Calculated properties

Within rigid-ion Morse (force field), MgZn4O5 [I-4m2] (+1% biaxial strain in the (110) plane) is found to have a cell volume per atom of 11.8 Å³/atom.

Within GW (G0W0 from PBE), ordered Sn<sub>0.25</sub>Si<sub>0.75</sub>C [No. 215] (uniaxial strain ε = -2.4% along [111]) is found to have a calculated min. direct gap of 2.372 eV.

Ge<sub>3</sub>Sb<sub>2</sub>S<sub>3</sub>Te<sub>3</sub> [No. 8] (under biaxial strain of +1.5% in the (100) plane, other dimensions fixed) was studied in r²SCAN+rVV10, where its calculated min. direct gap equals 0.670 eV.

Br<sub>2</sub>Cl<sub>3</sub>F<sub>3</sub> [No. 8] was studied in PBE+D3(BJ), where its cell volume per atom equals 23.3 Å³/atom.

Within PBEsol, cubic lead hafnium oxide is found to have a cell volume per atom of 13.9 Å³/atom. In the lab, PbHfO3 (Pbam) shows a volume of 14.10 Å³/atom (100 K, diffraction).

InGa<sub>3</sub>Al<sub>2</sub>N<sub>6</sub> (indium gallium aluminum nitride) [No. 8] (+1% equibiaxial strain in (001)) was studied in PET-OMat-S+D3(BJ) (machine-learned potential), where its cell volume per atom equals 11.9 Å³/atom.

ordered Zn<sub>0.5</sub>Hg<sub>0.5</sub>I<sub>2</sub> [No. 115] was studied in PET-OMat-S+D3(BJ) (machine-learned potential), where its lowest zone-centre optic mode frequency (negative when imaginary) equals 18.73 cm⁻¹.

A sheet of boron monophosphide was studied in r2SCAN, where its lowest zone-centre optic mode frequency (negative when imaginary) equals 310.3 cm⁻¹.

Within r2SCAN, a sheet of ordered W<sub>0.5</sub>Mo<sub>0.5</sub>Se<sub>2</sub> is found to have a calculated band gap E<sub>g</sub> of 1.57 eV.

wurtzite InAs [P63mc] (+0.5% biaxial strain in the (0001) plane) was studied in GFN1-xTB (tight binding) (remark: without LO-TO splitting), where its maximum zone-center phonon frequency (no LO-TO splitting) equals 231 cm⁻¹. Measurements on InAs (P63mc) find a highest zone-centre phonon of 217.2 cm⁻¹ (nanostructure, 78 K, Raman scattering).

Within rSCAN, AlPb<sub>2</sub>TaO<sub>6</sub> (aluminum lead tantalum oxide) [No. 225] is found to have a directional harmonic mean hole mass ⟨1/m<sub>h</sub>*⟩⁻¹ of 0.465 m_e.

InAl5N6 [P31m] was studied in r2SCAN, where its formation energy from the elements equals -1.41 eV/atom.

TiGe2O6 [C222] was studied in PBEsol, where its lowest zone-centre optic mode frequency (negative when imaginary) equals -80.42 cm⁻¹.

Within PBEsol, HfTi<sub>2</sub>TaSi<sub>8</sub> (hafnium titanium tantalum silicide) [No. 6] is found to have a formation energy from the elements of -0.59 eV/atom.

Within MACE-MPA-0 (machine-learned potential), TaNbCo6 [P-6m2] is found to have a cell volume per atom of 12.2 Å³/atom.

Within PBEsol, Na<sub>2</sub>FeO<sub>3</sub> (sodium iron oxide) [No. 36] (+0.5% equibiaxial strain in (001)) (remark: doubtful: the gap is so narrow that the bands may be inverted) is found to have a directional harmonic mean hole mass ⟨1/m<sub>h</sub>*⟩⁻¹ of 1.912 m_e.

Within PET-MAD-S 1.6 (machine-learned potential), intermetallic Mg<sub>2</sub>Cu [No. 180] (uniaxial strain ε = +1% along [1-100]) is found to have a strain energy per atom of -0.859 meV per atom and a uniaxial stress (+ tensile, − compressive) of 0.781 GPa.

Nb<sub>3</sub>RuN<sub>4</sub> (niobium ruthenium nitride) [No. 156] was studied in PBEsol, where its lattice constant a equals 3.105 Å, its lattice constant c equals 10.05 Å, its ρ<sub>calc</sub> equals 8.625 g/cc, its mean nearest-neighbour distance equals 2.130 Å, its shortest Nb–neighbor distance in the first coordination shell equals 2.142 Å and its longest Nb bond length in the first coordination shell equals 2.306 Å.

Within r2SCAN, diniobium pentoxide [No. 55] (uniaxial strain ε = -0.5% along [010]) is found to have a lowest zone-centre optic mode frequency (negative when imaginary) of 42.87 cm⁻¹, an average electronic part of the relative permittivity of 4.072 and a directionally averaged long-wavelength refractive index of 2.018. Measurements on unstrained Nb2O5 (B, C2/c) find a refractive index of 2.64 (at 632.8 nm).

Within PBE, Na3LiS4 [P-3m1] (+2.4% biaxial strain in the (0001) plane) is found to have a calculated band gap E<sub>g</sub> of 1.42 eV.

ilmenite-type magnesium metagermanate was studied in revPBE, where its cell volume per atom equals 10.5 Å³/atom. In the lab, it shows a volume of 9.67 Å³/atom (diffraction).

LaYAl<sub>2</sub>O<sub>6</sub> (lanthanum yttrium aluminum oxide) [No. 155] (+1.2% equibiaxial strain in (0001)) was studied in PBE0@PBE, where its calculated band gap E<sub>g</sub> equals 7.42 eV.

Hf4Co7Ge6 [Im-3m] was studied in PBE, where its magnetic moment per atom equals 0.00 μB/atom.

Gd<sub>3</sub>AlB (gadolinium aluminum boride) [No. 221] was studied in PBE, where its cell volume per atom equals 25.7 Å³/atom.